Computed values

| Formula | Space group | Case | Functional | Result | observed |
|---|---|---|---|---|---|
| tetragonal YCu4Zn2 intermetallic | No. 139 | - | r²SCAN | unit cell dimension a 6.392 angstrom; c lattice constant 4.946 angstrom; mass per unit volume 7.788 g cm⁻³; average distance from each atom to its closest neighbor 2.494 angstrom; distance from yttrium to the closest atom in its first coordination shell 2.803 angstrom; distance from Y to its farthest first-shell neighbor 3.010 angstrom | - |
| trigonal ordered Mg0.5Cd0.25Hg0.25Te | No. 156 | under biaxial strain of +1% in the (0001) plane | DD-r2SCANH | theoretical band gap Eg 1.4 eV | - |
| hexagonal BaLaCu4 intermetallic | No. 191 | fixed BaLaZn4 cell | HSE12s | lowest zone-center optical phonon frequency (negative if imaginary) 37.01 cm^-1 | - |
| rhombohedral Al7P3As3Sb | No. 160 | - | HSE | theoretical direct band gap 1.488 eV | - |
| cubic potassium silver aluminum fluoride (KAg2AlF6) | No. 225 | - | HSE | theoretical band gap Eg 4.5 eV | - |
| Ti4PtLi | P4/mmm | -2.4% biaxial strain in the (110) plane | r²SCAN | electronic density of states near the Fermi level (within about 0.2 eV) 0.532 states/eV per atom; E_strain 8.688 meV/atom; mean in-plane stress σ∥ (positive = tensile) -3.620 GPa | - |
| orthorhombic Ta3AsP2 | No. 43 | - | GGA-PBEsol | enthalpy of formation -0.9 eV/atom | - |
| tetragonal Ba5Sb2OSe | No. 123 | - | AM05 | B0 37 GPa | - |
| rhombohedral Cs2FBr | No. 166 | - | GW (G0W0@r2SCAN) | theoretical band gap Eg 7.1 eV | - |
| orthorhombic calcium molybdate | No. 63 | - | DFT-LDA | volume per atom 14 A^3/atom | CaMoO4 (I41/a): volume = 12.99 Å³/atom (298 K, diffraction) |
| orthorhombic lead germanide (PbGe) | No. 25 | - | r2SCAN+SOC | electronic density of states near the Fermi level (within about 0.2 eV) 0.150 states/eV per atom | - |
| tetragonal zirconium cobalt bismuth antimonide (Zr2Co2BiSb) | No. 115 | periodic 1/1 multilayer | r2SCAN+SOC | theoretical band gap Eg 1.1 eV | - |